DFT results

* wurtzite zinc telluride (P6$_3$mc, #186): hybrid DFT (HSE06) calculated band gap 2.35 eV [observed: ZnTe (P63mc): band gap 2.3 eV (nanostructure, micro-photoluminescence of single nanowires at room temperature)]
* Li2BaGeSe4 (I-42m): hybrid DFT (HSE06) calculated band gap 2.30 eV [observed: band gap 2.4 eV (powder)]
* Ba1 Cd1 Ga4 O8 (P$\bar{3}$1m, #162): r²SCANh calculated band gap 3.64 eV
* O4 Sn1 Zr1 (Cmmm, #65): G0W0 with spin-orbit coupling calculated band gap 4.37 eV